Compound	Symmetry	Case	Theory	Remark	Result	experimental value
SiS2	P21/c	sheet, 3 layers	r2SCAN+rVV10	-	electron affinity 3.25 eV	-
ScTaO<sub>4</sub> (scandium tantalate)	Pc	-	GW (G0W0@PBE)	-	computed E<sub>gap</sub> 4.43 eV	-
Ta<sub>3</sub>Nb<sub>3</sub>S<sub>4</sub>O<sub>4</sub>	Pm	-	DFT-PBE	-	mean Nb NN distance 2.174 Å; mean Ta NN distance 2.127 Å	-
PbO	P4/nmm	sheet, 3 layers	HSE06@PBE	-	computed direct gap E<sub>g</sub>,dir 3.024 eV	bulk PbO (P4/nmm): smallest direct gap = 2.84 eV (300 K, optical absorption)
Cs<sub>6</sub>AuCuO<sub>2</sub>	P-6m2	neutral O vacancy (V<sub>O</sub>), 30-atom cell, chemical potentials of the pure elements	DFT-PBEsol	-	E<sub>f</sub> 3.47 eV	-
Si4GeC3	P-43m	-	DFT (LDA)	doubtful	density of states N(E) averaged over approximately E<sub>F</sub> ± 0.4 eV 0.115 states/eV per atom	-
TaNb<sub>3</sub>Ge<sub>2</sub>Se<sub>2</sub>	C2	-	PET-MAD-S 1.6 (machine-learned potential)	-	bulk modulus B<sub>0</sub> 158 GPa	-
Zr<sub>3</sub>Te<sub>2</sub>S	R32	neutral Zr self-interstitial (Zr<sub>i</sub>), 24-atom cell, chemical potentials of the pure elements	PET-OMat-S (machine-learned potential)	-	E<sub>f</sub> 3.55 eV	-
PdNiGe	P4/nmm	-	DFT-PBE	doubtful: it includes the strain energy of another functional's geometry	formation energy per atom -0.44 eV atom⁻¹	-
RhNi	P-6m2	-	LDA (VWN)	-	magnetization M 0.66 μB per atom	-
LiCuH<sub>2</sub>(110) surface	I-42d	7.5-Å-thick slab	PET-OMat-S (machine-learned potential)	-	γ<sub>surf</sub> 0.59 J m⁻²	-
HfN (hafnium nitride)	P6<sub>3</sub>/mmc	(10-10) surface plane, 8.1-Å-thick slab	DFT-PBE	doubtful: it includes the strain energy of another functional's geometry	γ<sub>surf</sub> 2.06 J m⁻²	-
GeSb<sub>2</sub>S<sub>2</sub>Te<sub>2</sub>	R3m	sheet, 2L	rev-vdW-DF2	-	avg. NN distance r<sub>NN</sub> 2.830 Å; thickness between the outermost atoms 23.36 Å; mean interlayer d-spacing 13.22 Å	-
GaS	P-6m2	sheet, 2 layers	PBE+D3(BJ)	-	cleavage energy 0.29 J m⁻²	-
ZrCu2Cd	Fm-3m	Au substituting for Cu, 1 in 16	DFT-PBE	-	density of states N(E) averaged over approximately E<sub>F</sub> ± 0.4 eV 0.405 states/eV per atom	-
Al<sub>2</sub>In<sub>2</sub>P<sub>2</sub>AsSb	Pmm2	-	PET-MAD-S 1.6+D3(BJ) (machine-learned potential)	-	average volume per atom 25.3 Å³ per atom	-
ZrGeSi(110) surface	F222	8.9-Å-thick slab	DFT (LDA)	-	density of states N(E) averaged over approximately E<sub>F</sub> ± 0.4 eV 0.559 states/eV per atom	-
InSbTe<sub>3</sub>	R3m	sheet, 2L	DFT (LDA)	doubtful	electron work function 4.57 eV	-
ordered Zr<sub>0.5</sub>Ti<sub>0.5</sub>N	P4/mmm	-	DFT-PBE	-	lattice parameter along the a axis 3.150 Å; c 4.437 Å; mass density 6.302 g/cc; avg. NN distance r<sub>NN</sub> 2.218 Å; smallest interatomic separation 2.218 Å	-
SnSSe	Pm	sheet, thickness 1 layer	DFT (LDA)	-	cleavage energy 0.20 J m⁻²	-
marcasite-type copper diselenide(010) surface	-	9.2-Å-thick slab	PET-OMAD-S (machine-learned potential)	-	γ<sub>surf</sub> 0.22 J m⁻²	-
Al3BAs4	P3m1	-	DFT-PBE	-	average volume per atom 21.2 Å³ per atom	-
ordered Zr<sub>0.2</sub>Ti<sub>0.8</sub>N(100) surface	C2/m	4.4-Å-thick slab	DFT-PBEsol	-	density of states N(E) averaged over approximately E<sub>F</sub> ± 0.2 eV 0.483 states/eV per atom	-
La<sub>2</sub>SeO<sub>6</sub>	C2/c	-	MACE-MPA-0+D3(BJ) (machine-learned potential)	-	formation energy per atom -2.64 eV atom⁻¹	-